Calculated properties

When SnZn6SiNF [F-43m] is calculated with DFT (PBEsol), the formation energy is 0.2 eV/atom.

When C11H17NO3 [P1] is calculated with HSE06+BSE, the binding energy of the lowest direct exciton is 2.076 eV, the energy of the lowest bright exciton is 4.004 eV and the refractive index at 589 nm with excitons is 1.712.

When Zn4Cd2S5Te [P3] (-1.5% biaxial strain parallel to (0001)) is calculated with PET-OMat-S (machine-learned potential), the energy relative to the unstrained cell is 3.863 meV/atom and the mean in-plane stress, positive in tension is -1.790 GPa.

We ran DFT (PBEsol) on Ni3Ti2 [Cmcm] (uniaxial strain ε = +1% along [100]) and found that its calculated band gap is 0.0 eV.

We ran DFT (r2SCAN) on TaPt4Al5 [P4/mmm] (on the lattice of TaNi4Al5) and found that its density of states within about 0.2 eV of the Fermi level is 0.275 states/eV per atom.

When Ba3RuFe2Se9 [P-3m1] is calculated with hybrid DFT (HSE06) (remark: doubtful), the formation energy is -0.9 eV/atom.

We ran DFT (PBEsol) on Zn2Ni2NbTi [P-3m1] and found that its density of states within about 0.2 eV of the Fermi level is 0.465 states/eV per atom.

When Si3C2Ge [Cm] (-0.75% biaxial strain parallel to (001)) is calculated with DFT (PBEsol), the lattice constant a is 17.25 Å, the lattice constant b is 3.209 Å, the lattice constant c is 5.933 Å, the density is 3.844 g/cm³, the mean distance to the nearest neighbour is 1.964 Å and the shortest distance from C to its first shell of neighbours is 1.871 Å.

We ran DFT (r2SCAN) on Ti5Si [P-62m] (at p = 5 GPa) and found that its density of states within about 0.2 eV of the Fermi level is 0.984 states/eV per atom and its enthalpy relative to the R32 structure is 49.94 meV/atom.

We ran LDA (VWN) on Rh3Mn2In [P4/mmm] (uniaxial strain ε = -0.8% along [001]) and found that its density of states within about 0.2 eV of the Fermi level is 0.629 states/eV per atom, its spin polarisation near the Fermi level is 75.16 % and its largest spin moment on one atom is 3.355 μB.

We ran DFT (PBEsol) on KLaCl4 [P4/mmm] and found that its elastic constant C33 is 40.78 GPa, its elastic constant C44 is 9.43 GPa, its Poisson's ratio (Hill average) is 0.295, its longitudinal speed of sound in a polycrystal is 3.985 km/s, its transverse speed of sound in a polycrystal is 2.149 km/s and its elastic Debye temperature is 234.8 K.

When SnZn2Ir4Fe [P4/mmm] is calculated with DFT (LDA), the formation energy is -0.1 eV/atom.

When CdHg4SeTe4 [Imm2] is calculated with DFT (r2SCAN), the longest distance from Cd to its first shell of neighbours is 2.850 Å.

When In4HgP4Te [R3m] is calculated with hybrid DFT (HSE06) (remark: doubtful: it includes the strain energy of another functional's geometry), the formation energy is -0.3 eV/atom.

When C4H3Cl2NS [P21/c] (at p = 6 GPa) is calculated with RS-DDH, the calculated smallest direct gap is 4.692 eV.

We ran HSEsol on Al4SnFe7 [P-3m1] and found that its net magnetic moment is 1.5 μB/atom.

When Co3Ti3Ge2Si [P-62m] (-3% [11-20] uniaxial strain, lateral dimensions fixed) is calculated with DFT (PBEsol), the density of states within about 0.2 eV of the Fermi level is 0.765 states/eV per atom, the largest spin moment on one atom is 0.000 μB, the energy relative to the unstrained cell is 12.07 meV/atom and the uniaxial stress, positive in tension is -10.26 GPa.

When FeW3S4 [P-1] is calculated with DFT (PBEsol), the formation energy is -0.4 eV/atom.

When AlTi2BaO6 [Cm] (uniaxial strain ε = +2% along [001]) is calculated with DFT (PBEsol), the density of states within about 0.2 eV of the Fermi level is 0.315 states/eV per atom, the spin polarisation near the Fermi level is 78.71 %, the largest spin moment on one atom is 0.532 μB, the energy relative to the unstrained cell is 3.697 meV/atom and the uniaxial stress, positive in tension is 5.543 GPa.

When Sn2Ge5Te7 [R-3m] (uniaxial strain ε = -1% along [0001]) is calculated with PET-OMAD-S (machine-learned potential), the energy relative to the unstrained cell is 0.349 meV/atom and the uniaxial stress, positive in tension is -0.433 GPa.

When Co10NiPtAl4 [Imm2] is calculated with SOGGA, the density of states within about 0.4 eV of the Fermi level is 1.205 states/eV per atom, the spin polarisation near the Fermi level is -63.87 % and the largest spin moment on one atom is 1.342 μB.

When orthophosphoric acid (H3PO4) [Cm] is calculated with HSE06+D3, the calculated smallest direct gap is 8.200 eV.

When Hg2Zn6S6TeSe [Imm2] is calculated with DFT (PBEsol), the hole mass (harmonic mean over directions) is 0.222 m_e.

We ran MACE-MPA-0+D3(BJ) (machine-learned potential) on C2H6Zn [P21/c] (at 4 GPa) (remark: doubtful: it relaxed to a cell whose proportions differ from the given one's by over 8%) and found that its volume is 9 Å³/atom.

When sodium iron trifluoride (NaFeF3) [Cmcm] (uniaxial strain ε = -1% along [010]) is calculated with DFT (PBEsol), the lattice constant a is 2.948 Å, the lattice constant b is 10.35 Å, the lattice constant c is 7.476 Å, the density is 3.954 g/cm³, the mean distance to the nearest neighbour is 2.105 Å and the shortest distance from Fe to its first shell of neighbours is 2.025 Å. When NaFeF3 (Cmcm) is measured, a = 3.138, b = 10.209, c = 7.459 Å (300 K, diffraction, on the paper's own axes).

When NbV2Ge [Ama2] (on the lattice of NbV2Si) is calculated with DFT (PBEsol), the calculated band gap is 0.0 eV.

When CuNiCo2 [P4mm] is calculated with PET-OMat-S (machine-learned potential), the elastic constant C44 is 121.1 GPa, the Poisson's ratio (Hill average) is 0.301, the longitudinal speed of sound in a polycrystal is 5.604 km/s, the transverse speed of sound in a polycrystal is 2.992 km/s and the elastic Debye temperature is 446.7 K.

When Pb5CdSeTe5 [P3m1] is calculated with SCAN+rVV10, the mean electron effective mass is 0.14 m_e.

When CH3Cl3Sn [Pnma] (under +3.6% shear between [001] and [010]) is calculated with GLLB-SC, the mean electron effective mass is 0.88 m_e.

When Fe3Pb2 [R-3m] is calculated with MACE-MPA-0 (machine-learned potential), the shear modulus (Hill average) is 29.45 GPa, the Young's modulus (Hill average) is 76.09 GPa, the elastic constant C11 is 92.07 GPa, the elastic constant C12 is 44.81 GPa, the elastic constant C13 is 39.35 GPa and the elastic constant C33 is 120.2 GPa.

When Fe2Co3Pd4 [C2/m] is calculated with SevenNet-0 (machine-learned potential) (remark: doubtful: it relaxed to a cell whose proportions differ from the given one's by over 8%), the lowest optical phonon at the zone centre (negative if imaginary) is 71.45 cm⁻¹.

We ran HSE03+SOC on Al8Ru2Ni3Rh3 [P4/mmm] (83% unlike-species pairs, P4/mmm ordering) and found that its density of states within about 0.4 eV of the Fermi level is 0.293 states/eV per atom.